{"formula": "NiSbSn", "sg": "R-3m", "case": "-1% biaxial strain in the (0001) plane", "xc": "PBEsol", "cell volume per atom [Å3/atom]": 20.4}
{"formula": "magnesium thallium aluminum telluride MgTlAlTe4", "sg": "I-4", "xc": "r²SCAN", "cell volume per atom [Å3/atom]": 34.7}
{"formula": "A15 V3Pd", "xc": "r²SCAN", "cell volume per atom [Å3/atom]": 13.7, "experimental value": "volume 13.96 Å³/atom (diffraction)"}
{"formula": "rock-salt gallium arsenide", "sg": "Fm-3m", "xc": "GFN1-xTB (tight binding)", "cell volume per atom [Å3/atom]": 19.6, "experimental value": "GaAs (F-43m): volume 22.59 Å³/atom (diffraction)"}
{"formula": "cesium gold hydride Cs2AuH5", "sg": "I4mm", "case": "-3% biaxial strain in the (001) plane", "xc": "HSE06", "cell volume per atom [Å3/atom]": 22.8}
{"formula": "calcium copper indium sulfide CaCu3InS4", "sg": "Ama2", "xc": "PBEsol", "cell volume per atom [Å3/atom]": 19.1}
{"formula": "FeC6Ge2N6", "sg": "P-3", "xc": "rev-vdW-DF2", "remark": "doubtful: the cell's symmetry or starting geometry may have kept it from a lower structure", "cell volume per atom [Å3/atom]": 16.0}
{"formula": "Nb7Ru", "sg": "Im-3m", "case": "+3% uniaxial strain along [001]", "xc": "r2SCAN+SOC", "cell volume per atom [Å3/atom]": 17.5}
{"formula": "tantalum nickel telluride TaNiTe5", "sg": "Cmcm", "xc": "r2SCAN+rVV10", "cell volume per atom [Å3/atom]": 26.7}
{"formula": "lithium calcium silver phosphide LiCa2AgP2", "sg": "P-6m2", "xc": "LC-ωPBE", "cell volume per atom [Å3/atom]": 19.8}
{"formula": "hafnium zirconium palladium germanide Hf3ZrPd4Ge4", "sg": "Pm", "case": "+0.5% biaxial strain in the (001) plane", "xc": "r²SCAN", "cell volume per atom [Å3/atom]": 17.0}
{"formula": "strontium mercury arsenide SrHgAs", "sg": "P-6m2", "xc": "PET-OMAD-S (machine-learned potential)", "cell volume per atom [Å3/atom]": 26.7}
{"formula": "CrRu2Ir6", "sg": "C2/m", "xc": "MACE-MPA-0 (machine-learned potential)", "cell volume per atom [Å3/atom]": 14.1}
{"formula": "Pu-In compound PuIn2", "sg": "P6/mmm", "xc": "HSE06", "remark": "not the ground state; doubtful: it relaxed to a cell whose proportions differ from the given one's by over 8%", "cell volume per atom [Å3/atom]": 26.1}
{"formula": "silicon telluride (Si2Te3)", "sg": "P-31m", "xc": "rev-vdW-DF2", "cell volume per atom [Å3/atom]": 28.1}
{"formula": "thallium ytterbium selenide TlYbSe2", "sg": "P63/mmc", "xc": "PET-OMat-S (machine-learned potential)", "cell volume per atom [Å3/atom]": 28.7}
{"formula": "manganese tetraboride (MnB4)", "sg": "Immm", "xc": "PET-OMat-S (machine-learned potential)", "cell volume per atom [Å3/atom]": 7.3, "experimental value": "MnB4 (C2/m): volume 7.33 Å³/atom (diffraction)"}
{"formula": "Hf-Al compound Hf3Al", "sg": "Pm-3n", "xc": "LDA", "cell volume per atom [Å3/atom]": 19.4}
{"formula": "Cu2ZnSiSSe3", "sg": "Cm", "xc": "PBEsol+U", "cell volume per atom [Å3/atom]": 19.8}
{"formula": "phosphorus trifluoride (PF3)", "sg": "Ama2", "case": "+1.5% biaxial strain in the (100) plane", "xc": "r2SCAN+D3(BJ)", "cell volume per atom [Å3/atom]": 16.7}
{"formula": "Bi2Ir2O7", "sg": "Fd-3m", "xc": "r²SCAN", "cell volume per atom [Å3/atom]": 12.6}
{"formula": "La-Co-Ir compound LaCoIr", "sg": "Imma", "case": "at 20 GPa", "xc": "r2SCAN+SOC", "cell volume per atom [Å3/atom]": 15.7}
{"formula": "yttrium scandium bismuth oxide Y3ScBi4O12", "sg": "Pm", "xc": "r²SCAN", "cell volume per atom [Å3/atom]": 15.1}
{"formula": "Rh-Pt-Cu-Al compound RhPtCu2Al2", "sg": "Fmm2", "xc": "PBEsol", "cell volume per atom [Å3/atom]": 14.0}
{"formula": "Sn4SSeTe2", "sg": "C2/m", "xc": "PBEsol", "cell volume per atom [Å3/atom]": 27.7}
{"formula": "A15 Zr3Au", "xc": "EAM (force field)", "cell volume per atom [Å3/atom]": 23.0, "experimental value": "volume 20.64 Å³/atom (diffraction)"}
{"formula": "ScSb3Se6", "sg": "R-3m", "xc": "rev-vdW-DF2", "cell volume per atom [Å3/atom]": 26.5}
{"formula": "Y-Co-Ag-Au compound Y6Co4AgAu", "sg": "I4/mmm", "xc": "GAM", "remark": "doubtful", "cell volume per atom [Å3/atom]": 21.5}
{"formula": "ZrW2NbC4", "sg": "C2/m", "case": "+0.8% biaxial strain in the (001) plane", "xc": "PET-OMat-S (machine-learned potential)", "cell volume per atom [Å3/atom]": 11.4}
{"formula": "rubidium strontium tin sulfide Rb2SrSn2S4", "sg": "C2/m", "case": "+2% biaxial strain in the (001) plane", "xc": "HSE06", "cell volume per atom [Å3/atom]": 31.9}
{"formula": "KRbSe2O8F2", "sg": "P1", "xc": "PET-MAD-S 1.6 (machine-learned potential)", "cell volume per atom [Å3/atom]": 16.1}
{"formula": "niobium monosulfide (NbS)", "sg": "Fm-3m", "xc": "r²SCAN", "cell volume per atom [Å3/atom]": 16.0, "experimental value": "NbS (P-6m2): volume 15.55 Å³/atom (diffraction)"}